Q: What does DFT (PBEsol) give for Ba4HfO6 (R-3c)?
A: The calculated band gap is 3.1 eV.

Task: estimate the DFT-LDA result for B2NP (Cmm2) (remark: doubtful: it includes the strain energy of another functional's geometry).
Answer: formation energy -0.3 eV/atom

Q: What does DFT-LDA give for SiSn (Cm) (remark: doubtful)?
A: The density of states within about 0.2 eV of the Fermi level is 0.077 states/eV per atom.

Q: What does PET-OMat-S (machine-learned potential) give for CuPt-type InGaAs2?
A: The lowest optical phonon at the zone centre (negative if imaginary) is 41.96 cm⁻¹.

Task: estimate the DFT (r2SCAN) result for SnGeSi2O8 (C2) (+1% biaxial strain in the (010) plane).
Answer: lattice constant a 7.186 Å, lattice constant b 7.060 Å, lattice constant c 7.255 Å, density 3.388 g/cm³, mean distance to the nearest neighbour 1.660 Å and shortest distance from Si to its first shell of neighbours 1.623 Å

Task: estimate the DFT (PBE) result for LaZn2Pt3 (Cmmm) (+1.6% uniaxial strain along [010], other dimensions held) (remark: doubtful: the k-mesh, or the interpolation on it, may be too coarse).
Answer: density of states within about 0.2 eV of the Fermi level 0.525 states/eV per atom

Task: estimate the PET-OMAD-S (machine-learned potential) result for Sn2Si3Ge5 (R3m).
Answer: volume 24 Å³/atom

Q: What does DFT (PBE) give for Li2Zn (I4/mmm)?
A: The density of states within about 0.2 eV of the Fermi level is 0.389 states/eV per atom and the mean Fermi velocity is 7.843 10⁵ m/s.

Task: estimate the DFT (PBE) result for DyFeSb3 (P63/mmc).
Answer: formation energy -0.1 eV/atom

Q: What does rev-vdW-DF2 give for BaSrRu2O6 (Imm2) (at 20 GPa)?
A: The calculated band gap is 0.0 eV.

Q: What does GFN1-xTB (tight binding) give for Cu4Br3Cl (Pm-3m)?
A: The shear modulus (Hill average) is 23.01 GPa, the Young's modulus (Hill average) is 62.27 GPa, the elastic constant C11 is 112.8 GPa, the elastic constant C12 is 49.62 GPa and the elastic constant C44 is 18.57 GPa.

Task: estimate the PET-OMat-S (machine-learned potential) result for MgZn3S4 (P3m1) (+1.5% biaxial strain in the (0001) plane, other dimensions held) (remark: without LO-TO splitting).
Answer: highest zone-center phonon frequency 367 cm-1

Task: estimate the SevenNet-0+D3(BJ) (machine-learned potential) result for AuBiCl4 (Cmmm) (at 1.5 GPa).
Answer: volume 28 Å³/atom

Q: What does DFT (r2SCAN) give for stannite Cu2CdSnS4 (I-42m) (+2.4% biaxial strain in the (001) plane)?
A: The strain normal to the (001) plane is -3.263 %.

Q: What does DFT (PBE) give for Fe7Ni (Cmmm)?
A: The density of states within about 0.2 eV of the Fermi level is 1.098 states/eV per atom, the spin polarisation near the Fermi level is -16.63 % and the largest spin moment on one atom is 2.476 μB.

Task: estimate the DFT (PBEsol) result for PbGeSi2O8 (C2/m).
Answer: transverse speed of sound in a polycrystal 4.293 km/s and elastic Debye temperature 668.7 K

Task: estimate the PBE+D3(BJ) result for NbWS3Se (P3m1) (-0.8% biaxial strain in the (0001) plane).
Answer: density of states within about 0.2 eV of the Fermi level 0.445 states/eV per atom

Q: What does DFT (PBE) give for cubic SrTiO3 (Pm-3m) (+2% biaxial strain in the (001) plane) (remark: without LO-TO splitting)?
A: The highest zone-center phonon frequency is 507 cm-1.
Measurements on unstrained SrTiO3 (cubic perovskite, Pm-3m) find a highest zone-centre phonon of 546 cm⁻¹ (earlier experimental reports).

Q: What does DFT (r2SCAN) give for Re3Ir (I4/mmm) (-1% biaxial strain in the (001) plane)?
A: The density of states within about 0.2 eV of the Fermi level is 0.685 states/eV per atom, the mean Fermi velocity is 6.033 10⁵ m/s, the energy relative to the unstrained cell is 6.343 meV/atom and the mean in-plane stress, positive in tension is -7.220 GPa.

Task: estimate the PBE+U result for Ag6CuVF12 (R-3).
Answer: largest spin moment on one atom 1.800 μB

Q: What does DFT (r2SCAN) give for Pd2Au3Ag (C2/m)?
A: The shortest distance from Au to its first shell of neighbours is 2.843 Å and the longest distance from Au to its first shell of neighbours is 2.912 Å.

Task: estimate the DFT (PBEsol) result for Ag3Sb (P-6m2) (+2% biaxial strain in the (0001) plane).
Answer: volume 20 Å³/atom
When unstrained Ag3Sb (Pmm2) is measured, the volume is 18.93 Å³/atom (diffraction).

Q: What does vdW-DF2 give for antifluorite Mg2Ge (Fm-3m) (remark: without LO-TO splitting)?
A: The highest zone-center phonon frequency is 269 cm-1.

Q: What does DFT (PBE) give for LaYAl2O6 (Imm2) (+1.5% biaxial strain in the (001) plane)?
A: The calculated band gap is 4.2 eV.

Task: estimate the SCAN result for Li8ZrO6 (R-3) (at 9 GPa).
Answer: calculated band gap 5.7 eV

Task: estimate the SevenNet-l3i5 (machine-learned potential) result for RuSTe (Cm) (+2% biaxial strain in the (001) plane).
Answer: energy relative to the unstrained cell 5.393 meV/atom and mean in-plane stress, positive in tension 2.145 GPa

Q: What does DFT-LDA give for MoReS3Se (P3m1) (+3% biaxial strain in the (0001) plane)?
A: The density of states within about 0.2 eV of the Fermi level is 0.573 states/eV per atom.

Task: estimate the MACE-MPA-0 (machine-learned potential) result for IrPtNi2Si4 (Pm) (-1.2% biaxial strain in the (100) plane).
Answer: energy relative to the unstrained cell 3.468 meV/atom and mean in-plane stress, positive in tension -3.463 GPa

Task: estimate the AM05 result for Hf2Ag (I4/mmm).
Answer: volume 20 Å³/atom

Task: estimate the DFT (PBEsol) result for Ti2CoCu (P4/mmm).
Answer: formation energy -0.2 eV/atom

Q: What does PET-OMAD-S (machine-learned potential) give for WNb3 (R-3m)?
A: The elastic constant C44 is 41.78 GPa, the Poisson's ratio (Hill average) is 0.403, the longitudinal speed of sound in a polycrystal is 4.481 km/s, the transverse speed of sound in a polycrystal is 1.809 km/s and the elastic Debye temperature is 237.2 K.

Q: What does PBE+U give for Cu2VOF4 (Cmcm)?
A: The net magnetic moment is 0.1 μB/atom.